At the PET-MAD-S 1.6 (machine-learned potential) level, V2CS (P6_3/mmc, no. 194) shows a volume of 11.4 Å³ per atom. At the DFT (r2SCAN) level, GeSn6C (R3m, no. 160) (at 2 GPa) shows a volume of 28.5 Å³ per atom. At the DFT-PBEsol level, O3-type sodium cobalt oxide (ε_[1-100] = -1%, uniaxial) shows a volume of 9.2 Å³ per atom. According to hybrid DFT (HSE06), AgBiOSe (P4/nmm, no. 129) has a volume of 19.0 Å³ per atom. According to PET-OMat-S (machine-learned potential), lithium trisilicate (Li2Si3O7) (Pbcm, no. 57) has a volume of 12.3 Å³ per atom. Experiment gives it a volume of 11.95 Å³/atom (298 K, diffraction). According to OFR2, rutile WO2 (P42/mnm) (at 4.5 GPa) has a volume of 10.9 Å³ per atom. When WO2 (P21/c) at ambient pressure is measured, the volume is 11.09 Å³/atom (diffraction). At the rev-vdW-DF2 level, Pt3SSe5 (P31m, no. 157) (ε_[11-20] = +1.5%, uniaxial) shows a volume of 20.3 Å³ per atom. At the PET-OMat-S (machine-learned potential) level, FePt2Ni (P4/mmm) shows a volume of 13.6 Å³ per atom. At the DFT-PBEsol level, Sr2MgTe3 (P-3m1, no. 164) (33% unlike-species pairs, P3m1 ordering) shows a volume of 32.5 Å³ per atom. According to hybrid DFT (HSE06), KLiTlAs (R3m, no. 160) has a volume of 28.7 Å³ per atom. At the DFT (LDA) level, La3Ru2NiSn3 (P-62m, no. 189) shows a volume of 21.2 Å³ per atom. At the HSE06+D3(BJ) level, C12Cl8N4Se2 (C2/m, no. 12) shows a volume of 17.3 Å³ per atom. According to PET-OMAD-S+D3(BJ) (machine-learned potential), C3H9ClGe (P21/m) has a volume of 10.4 Å³ per atom. At the CAM-B3LYP level, Au3TeO3F3 (R3, no. 146) shows a volume of 17.2 Å³ per atom. According to DFT-PBEsol, InPbSb (P6_3mc, no. 186) ((0001)-plane biaxial strain: +1.5%) has a volume of 30.9 Å³ per atom. At the DFT (r2SCAN) level, BaMgAg2V2O8 (P-3, no. 147) (ε_[0001] = +1.6%, uniaxial) shows a volume of 13.7 Å³ per atom. According to hybrid DFT (HSE06), CrRu5Si4 (P4/mmm) (remark: not the ground state) has a volume of 12.4 Å³ per atom. At the PET-OMAD-S+D3(BJ) (machine-learned potential) level, Xe (Im-3m) (at 4.5 GPa) shows a volume of 37.9 Å³ per atom. According to GFN1-xTB (tight binding), Pb4CdTe5 (I4/mmm) (+2% biaxial strain in the (001) plane) has a volume of 31.1 Å³ per atom. At the DFT-PBEsol level, Ti2W10Al3Cu (Fmm2, no. 42) ((001)-plane biaxial strain: +4.5%) shows a volume of 16.1 Å³ per atom. At the DFT-PBEsol level, BaLaMn2S5 (P4/mmm, no. 123) shows a volume of 21.4 Å³ per atom. According to PET-OMAD-S (machine-learned potential), RhAuCu4 (Pmmm, no. 47) ((001)-plane biaxial strain: +3%) has a volume of 13.0 Å³ per atom. According to rev-vdW-DF2, PdSnS4 (P2/m, no. 10) has a volume of 20.2 Å³ per atom. At the PET-MAD-S 1.6 (machine-learned potential) level, SrSnS3 (Cmcm, no. 63) shows a volume of 23.2 Å³ per atom.